Calculated properties

1. InSbTe$_{4}$ [C2/m, no. 12]: PET-OMAD-S (machine-learned potential) bulk modulus 50 GPa
2. beta-AuTi$_{3}$, $\mathrm{Hf_{Ti}}$, substituted fraction x = 1/24: HSE06 hybrid DFT density of states within about 0.4 eV of the Fermi level 0.656 states/eV per atom
3. HgCd$_{2}$Se$_{3}$ [Imm2, no. 44], $\mathrm{As_{Hg}}$, substituted fraction x = 1/5: DFT (PBEsol) (remark: doubtful: it relaxed to a cell whose proportions differ from the given one's by over 8%) substitution energy 1.7 eV
4. BiSn$_{4}$In$_{10}$ [I4/m, no. 87]: vdW-DF3-opt2 density of states within about 0.4 eV of the Fermi level 0.438 states/eV per atom
5. SnSe2 [R-3m], sheet, 3 layers: PBEsol+D3(BJ) ionization potential 5.9 eV
6. hexagonal SnPt, $\mathrm{Cu_{Sn}}$, substituted fraction x = 1/16: r2SCAN meta-GGA substitution energy 1.4 eV
7. AgAl [I4mm], neutral Ag vacancy (site 4 of 4), 24-atom cell, Al-rich: r2SCAN meta-GGA formation energy 0.7 eV
8. Li$_{4}$TeO$_{5}$ [P$\bar{1}$, no. 2], $\mathrm{Mg_{Li}}$ (site 2 of 5), substituted fraction x = 1/16: r2SCAN meta-GGA substitution energy 0.2 eV
9. PtLi$_{8}$O$_{6}$ [R$\bar{3}$, no. 148], $\mathrm{N_{O}}$, 4.17% N doping: r2SCAN meta-GGA net spin moment of the cell 1 μB, largest spin moment on one atom 0.601 μB
10. Pt5Ag [P4/mmm], (110) surface, 9.8 Å film: HSE06 hybrid DFT work function 5.5 eV
11. WTl$_{2}$Cl$_{4}$Br$_{2}$ [C2/m, no. 12], (110) facet, 11.4 Å thick layer: DFT (PBEsol) work function 4.5 eV
12. SnHgTl$_{2}$Te$_{4}$ [I$\bar{4}$2m, no. 121]: r²SCAN0 volume 33 Å³ per atom [measured: volume = 31.54 Å³/atom (175 K, diffraction)]
13. Sr3SiO [Pnma], (100) surface, 10.6 Å film: r²SCAN+rVV10 electron affinity 1.8 eV
14. L12 InPt$_{3}$ [Pm$\bar{3}$m, no. 221], (311) facet, 6.0 Å thick layer: DFT (PBEsol) surface energy 1.9 J/m²
15. Al$_{4}$Pt$_{4}$NiCoTi$_{2}$ [Cm, no. 8]: HSE06 hybrid DFT (remark: doubtful: the average over energy may be far from the value at the Fermi level itself, and can even change the other way) density of states within about 0.4 eV of the Fermi level 0.506 states/eV per atom
16. AlIn$_{5}$P$_{5}$Sb [P3m1, no. 156]: r2SCAN meta-GGA lattice constant a 4.194 Å, lattice constant c 20.69 Å
17. AuLaO$_{3}$ [P2$_{1}$/m, no. 11], (100) facet, 11.4 Å thick layer: r²SCAN+rVV10 calculated band gap 2.0 eV
18. Fe$_{2}$CaSi$_{2}$ [I4/mmm, no. 139], (101) facet, 10.8 Å thick layer: rMS-RPBEl work function 4.3 eV
19. YScInN3 [P4/nmm]: r²SCAN0 calculated widest gap near the Fermi level 2.663 eV, calculated gap between filled and empty levels 2.663 eV
20. β-CuCNS [P6$_{3}$mc, no. 186], $\mathrm{O_{N}}$, substituted fraction x = 1/8: r2SCAN meta-GGA substitution energy 0.5 eV
21. Gd$_{2}$Si$_{2}$O$_{7}$ [P2$_{1}$/c, no. 14], $\mathrm{V_{O}}^{0}$ (site 3 of 4), 44-atom supercell: DSH calculated widest gap near the Fermi level 5.059 eV, calculated gap between filled and empty levels 5.059 eV, net spin moment of the cell 56 μB, largest spin moment on one atom 6.979 μB
22. Cu$_{6}$PtRh [P4/mmm, no. 123], $\mathrm{Ni_{Rh}}$, substituted fraction x = 1/4: HSE06 hybrid DFT density of states within about 0.4 eV of the Fermi level 0.382 states/eV per atom
23. InAu$_{2}$Ca [P6$_{3}$/mmc, no. 194]: HSE06 hybrid DFT density of states within about 0.2 eV of the Fermi level 0.327 states/eV per atom
24. Ir$_{3}$Ge [I4/mcm, no. 140], (101) facet, 8.8 Å thick layer: DFT (PBEsol) surface energy 2.3 J/m²